Simulation summary

MACE-MPA-0 (machine-learned potential) predicts that trigonal Mg$_2$SiO$_4$ (P$\bar{3}$m1, #164) (7.5 GPa) has a volume per atom of 10.2 Å³/atom. Experimentally, Mg2SiO4 (Pnma) at ambient pressure has a volume of 10.37 Å³/atom (diffraction).